r2SCAN+U gives CaCu3Sn4O12 in Im-3 a ΔEf of -1.76 eV per atom.

HSE06 hybrid DFT predicts that MgBeSe2 in I-42d has a computed band-gap energy of 3.62 eV.

r2SCAN meta-GGA predicts that MgIr3 in P6_3/mmc has an atomic volume of 14.5 Å3/atom.

the Boltzmann equation for a metal (r2SCAN, scaled by Ziman's formula, with PBEsol's spin-orbit correction) predicts that Hf2PdSb3 in P-4m2 has a r2SCAN Ziman electron-phonon resistivity at 77 K, SOC-corrected where applicable of 8.73 micro-ohm cm.

Measurements on Ge (Fd-3m) find an electronic permittivity of 16.4 (single crystal, low-frequency limit of interband (electronic) response). r2SCAN meta-GGA predicts that diamond-cubic Ge in Fd-3m has an electronic contribution to the dielectric constant from r2SCAN of 17.52.

Experimentally, Ga2AlN3 (alloy, P63mc) has a band gap of 4.09 eV (film, photoluminescence peak). HSE06 hybrid DFT predicts that Ga2AlN3 in Imm2 has a computed band-gap energy of 3.77 eV.

DD-RSH-CAM with spin-orbit coupling predicts that AsSe2 in P2_1 has a computed band-gap energy of 1.38 eV.

r2SCAN meta-GGA gives Ba3MgSi8 in R32 an atomic volume of 23.9 Å3/atom.

r2SCAN meta-GGA gives Co3NiSi8 in Pm-3m a direction-averaged CLTE at 300 K (full QHA with r2SCAN) of 8.4 ppm/K and a r²SCAN fraction of the positive part of CTE(300 K) compensated by modes with γi < 0 of 0.00 %.

Boltzmann equation in r2SCAN+rVV10, with S's mass set to 79 predicts that 2H-GaS (temperature: 300, mass of: S, mass: 79.0) has a r2SCAN Boltzmann-transport lattice thermal conductivity κ_lat at 300 K, averaged over x, y and z, with the mass of one element artificially changed of 23.53 W/(m·K), a largest eigenvalue of κ_lat (r2SCAN, phonon BTE, T = 300 K, one element's mass altered) of 34.21 W/(m·K), a minimum over directions of the lattice thermal conductivity κl at 300 K from r2SCAN Boltzmann transport with mass substitution on one element of 2.17 W/(m·K), a r2SCAN-BTE phonon thermal conductivity anisotropy factor (highest/lowest direction) at 300 K after changing the atomic mass of one element of 15.75, a κ_lat (avg., isotopically pure, 300 K, r2SCAN-BTE, mass of one element modified) of 24.49 W/(m·K) and a r²SCAN BTE mode-averaged phonon linewidth normalized by frequency at 300 K with mass substitution on one element of 0.60 %.

r2SCAN meta-GGA predicts that the (100) face of smirnite (Bi2O2(TeO3)) has an E_surf of 0.17 J/m2.

r2SCAN meta-GGA predicts that the (311) surface of Ba2BiScO6 in Fm-3m has an E_surf of 1.06 J/m2.

Boltzmann equation in r2SCAN gives Mg2Ge2As3P in C2 a fractional contribution of intermode tunnelling to κph at T = 300 K from the phonon Boltzmann equation in r2SCAN of 0.53 %, an anisotropy factor κ_lat(max)/κ_lat(min) at T = 300 K from the BTE with the r2SCAN meta-GGA of 1.14, a lowest principal lattice thermal conductivity at 300 K from the phonon Boltzmann equation with r2SCAN force constants of 13.55 W/(m·K), a mean phonon Γ/ω at 300 K (r2SCAN BTE) of 0.75 % and an average κL at 300 K (BTE, r2SCAN) of 14.29 W/(m·K).

r2SCAN meta-GGA predicts that high-temperature LaBO3 has a κL along the highest-κ direction at 300 K (r2SCAN, BTE) of 3.16 W/(m·K).

Meep, on r2SCAN+rVV10 gives Ni5ZnAl2 in Pbam a contrast for dense lines and spaces on the mask of 95.4 % and a mask's best-focus shift between two pitches of 6.6 nm.

r2SCAN meta-GGA predicts that LaGaSn in P3m1 has a luminous transmittance in daylight (10 nm film) of 22 %, a negative of the ratio of the real to the imaginary part of the permittivity at 633 nm of 0.00, a reflectance (633 nm) of 48 % and a difference in reflectivity between polarization directions at a wavelength of 633 nm of 2 points.